Task: estimate the r2SCAN result for NbMoSe4 (P-6m2).
Answer: N(E) within ~0.4 eV of EF 0.377 states/eV per atom

Task: estimate the PBE result for ordered Cd₀.₇₅Hg₀.₂₅Te (P4̄3m).
Answer: highest Γ-point phonon frequency of the simulation cell 135.8 cm-1 and mixing enthalpy with respect to F4̄3m HgTe and F4̄3m CdTe 3.420 meV per atom

Task: estimate the r2SCAN result for the (010) surface of BGaAlP3 (Imm2) (3.6 Å film).
Answer: calculated Eg^dir 1.797 eV

Q: What does PBE give for orthorhombic cobalt ditelluride (Pnnm)?
A: The unit cell dimension a is 5.357 Å, the unit cell dimension b is 6.341 Å, the length of lattice vector c is 3.941 Å, the crystal density is 7.792 g/cm3, the nearest-neighbor distance averaged over all atoms is 2.596 Å and the shortest interatomic distance is 2.596 Å.
As measured, it has a = 5.318, b = 6.319 Å (orthorhombic marcasite, single crystal, 293 K, Pnnm setting, single-crystal X-ray diffraction, on the paper's own axes) and a density of 8 g/cm³ (marcasite, from X-ray cell).

Q: What does r2SCAN give for the (010) surface of TaW6 (Fmmm) (11.2 Å film)?
A: The N(E) within ~0.2 eV of EF is 0.618 states/eV per atom.

Q: What does r2SCAN give for Bi substituting for S (site 2 of 2) in Zn3SSeTe (P3m1) (1 in 6)?
A: The unit cell dimension a is 4.099 Å, the length of lattice vector c is 19.91 Å, the average nearest-neighbor distance at the 4-coordinate dopant site is 2.685 Å and the relative variation of the volume per atom is 2.626 %.

Q: What does r2SCAN give for ordered CaI₁.₅Br₀.₅ (C2/m)?
A: The mean atomic volume is 39.8 Å3/atom.

Task: estimate the LDA result for the (110) surface of SrH2 (Fm-3m) (8.3 Å film) (remark: doubtful: it includes the strain energy of another functional's geometry).
Answer: surface energy per unit area 0.61 J m-2

Task: estimate the PBE result for Mg2 N4 Si1 Sn1 (I4̄).
Answer: unit cell dimension a 4.741 Å, length of lattice vector c 8.887 Å, crystal density 4.179 g/cm3, nearest-neighbor distance averaged over all atoms 1.898 Å and shortest interatomic distance 1.775 Å

Q: What does PBE give for the (010) ordered W₀.₈Mo₀.₂ surface (Fmmm) (t_film = 4.5 Å)?
A: The electron work function is 4.56 eV.

Q: What does LDA give for a Cl atom occupying an O lattice site (Cl_{O}) in zinc monoxide (substitution level 1/18)?
A: The unit cell dimension a is 3.220 Å, the length of lattice vector c is 5.234 Å, the average nearest-neighbor distance at the 4-coordinate dopant site is 2.354 Å and the relative variation of the volume per atom is 3.729 %.

Task: estimate the PBE result for a (111) film of Co (about 14 Å thick, with Pt for the outermost Co).
Answer: nearest-neighbor distance averaged over all atoms 2.472 Å, thickness between the outermost atoms 12.62 Å and substituent–host nearest-neighbor distance in the film 2.687 Å

Task: estimate the PBEsol result for C2 Si1 V1 (P3m1).
Answer: N(E) within ~0.4 eV of EF 0.543 states/eV per atom, spin polarization P close to the Fermi level 5.55 % and maximum local spin moment 0.290 μ_B

Q: What does PET-OMat-S (machine-learned potential) give for the (110) MoSi2-type Cr₂Al surface (t_film = 8.4 Å)?
A: The surface energy per unit area is 2.29 J m-2.

Q: What does PBEsol give for Cd3 Hg1 S1 Te3 (R3m)?
A: The unit cell dimension a is 8.971 Å, the length of lattice vector c is 10.90 Å, the crystal density is 6.245 g/cm3, the nearest-neighbor distance averaged over all atoms is 2.655 Å and the mean Te–neighbor distance (4 nearest neighbors) is 2.800 Å.

Q: What does rev-vdW-DF2 give for a 2D sheet of Hg1 Pb1 Te2 (P3m1) (3-layer) (remark: doubtful)?
A: The electron work function is 5.06 eV.

Task: estimate the PET-MAD-S 1.6 (machine-learned potential) result for a neutral Sb antisite on the Te site (Sb_{Te}) in Li1 Sb1 Te2 (R3̄m) (-1% biaxial epitaxial strain on (0001) (ordered-phase indexing), 28-atom simulation cell, elemental phases as reference).
Answer: formation energy E_f 0.74 eV

Task: estimate the PBE+D3(BJ) result for a 2D sheet of ordered AlSe₀.₅S₀.₅ (P6₃mc) (2-layer).
Answer: hole eff. mass (directional harmonic avg.) 4.472 m_e

Q: What does HSE06@PBE give for a 2D sheet of Bi1 Ge1 Sb1 Te4 (P2₁/m) (2-layer)?
A: The E_vac − E_VBM is 4.77 eV.

Q: What does PET-MAD-S 1.6+D3(BJ) (machine-learned potential) give for Mo1 Se1 Te1 (C2/m)?
A: The mean atomic volume is 23.2 Å3/atom.

Task: estimate the PBE0@PBE result for a neutral N-site vacancy (V_{N}) (site 4 of 8) in ordered Ge₁.₅Si₁.₅N₄ (Cc) (28-atom supercell).
Answer: calculated largest eigenvalue gap in the neighborhood of the Fermi level 1.787 eV, calculated HOMO-LUMO energy gap ΔEHL 1.698 eV, net spin magnetisation per cell 1 μ_B and maximum local spin moment 0.129 μ_B

Task: estimate the PBE+D3(BJ) result for a N atom occupying an O lattice site (N_{O}) in delafossite copper indium oxide (R3̄m) (substitution level 1/14).
Answer: net spin magnetisation per cell 1 μ_B and maximum local spin moment 0.190 μ_B

Task: estimate the PBEsol result for a P atom occupying a S lattice site (P_{S}) (site 1 of 3) in Ag1 La3 S7 Si1 (P6₃) (P doping level: 7.14%).
Answer: net spin magnetisation per cell 1 μ_B and maximum local spin moment 0.506 μ_B

Q: What does PBEsol give for the (010) Fe2 O5 Sr3 surface (Immm) (t_film = 7.6 Å)?
A: The electron work function is 2.38 eV.

Task: estimate the r2SCAN result for a Mg atom occupying an Al lattice site (Mg_{Al}) (site 2 of 4) in Al2 Ga1 In1 N4 (Cm) (substitution level 1/8).
Answer: unit cell dimension a 11.95 Å, unit cell dimension b 3.224 Å, length of lattice vector c 11.33 Å, average nearest-neighbor distance at the 4-coordinate dopant site 2.060 Å and relative variation of the volume per atom 1.313 %

Task: estimate the PBE0@PBE result for the (010) surface of Ta2O5 (Cmmm) (19.5 Å film).
Answer: calculated band gap Eg 3.44 eV
As measured, bulk Ta2O5 (phase not stated) has a band gap of 4.0 eV (approximate).

Q: What does PBE give for a neutral N-site vacancy (V_{N}) (site 2 of 2) in Ga1 N3 Sc2 (Immm) (30-atom supercell)?
A: The average outward movement of the atoms coordinating the defect site is 0.055 Å and the maximum displacement of a host atom from its unrelaxed position is 0.079 Å.

Q: What does PBEsol give for Fe1 Ge1 Ru1 Zn1 (I4/mmm)?
A: The calculated band gap Eg is 0.00 eV.

Task: estimate the PBEsol result for a N atom occupying an O lattice site (N_{O}) in niobium(II) oxide (Pm3̄m) (substitution level 1/12).
Answer: substitution energy 1.84 eV

Task: estimate the PBEsol result for a (110) film of PtFe (about 8 Å thick, with Ru for the outermost Fe).
Answer: nearest-neighbor distance averaged over all atoms 2.588 Å, thickness between the outermost atoms 5.629 Å and substituent–host nearest-neighbor distance in the film 2.579 Å

Q: What does PBE give for B1 Rb1 Se3 (P2₁/c)?
A: The calculated Eg^dir is 1.701 eV.

Q: What does PBEsol give for a neutral native C interstitial (Cᵢ) in C3 Hf2 Zr1 (P3̄m1) (24-atom supercell)?
A: The N(E) within ~0.4 eV of EF is 0.174 states/eV per atom.